Within DFT (r2SCAN), ordered In<sub>0.4</sub>Ga<sub>0.4</sub>Al<sub>0.2</sub>As (I-4m2) is found to have a V/N of 25 Å³ per atom.

rhombohedral lanthanum chromium oxide was studied in MACE-MPA-0 (machine-learned potential) (remark: not the ground state), where its V/N equals 12 Å³ per atom. Measurements on it find a volume of 11.79 Å³/atom (diffraction).